[HSE06] ordered Zr2Sn0.75Ge0.25 (space group P422, no. 89): formation enthalpy = -0.61 eV per atom
[PBEsol] Al8Cu2RhTi (space group P422, no. 89): lowest zone-center optical phonon frequency (negative if imaginary) = 82.36 cm⁻¹, phonon-limited in-plane resistivity ρab at 300 K = 112.4 uOhm cm, e-ph resistivity at 300 K (I ∥ c) = 52.06 uOhm cm, λ = 1.060, mean free path le of conduction electrons at 300 K = 2.235 nm
[r2SCAN] aluminium antimonate (space group P21/c, no. 14), lattice fixed to that of ScSbO4: calculated minimum direct energy gap = 1.366 eV
[r2SCAN+D3(BJ)] 2H-tungsten disulphide (space group P63/mmc, no. 194), under uniaxial strain of +3% in the [11-20] direction, other dimensions fixed: strain energy per atom = 11.85 meV/atom, uniaxial stress σ (positive in tension) = 6.911 GPa
[PBEsol] Ag2HgSeSiTe3 (space group Cm, no. 8): K0 = 42 GPa
[HSE06+D3(BJ)] 1T-hafnium(IV) selenide: calculated minimum direct energy gap = 2.243 eV; vs experimental value: smallest direct gap = 2.02 eV (1T, reflectivity)
[MACE-MPA-0 (machine-learned potential)] HfPt5 (space group Cmmm, no. 65): K0 = 227 GPa
[HSE06] Ga2N4SnZn (space group I-42m, no. 121): calculated minimum direct energy gap = 1.931 eV